Simulation summary

r2SCAN+D3(BJ) run on AlN (F-43m), (110) surface, 14.0 Å film finished: calculated Eg^dir = 3.395 eV; vs observed: AlN (F-43m): smallest direct gap = 5.93 eV (film, spectroscopic ellipsometry)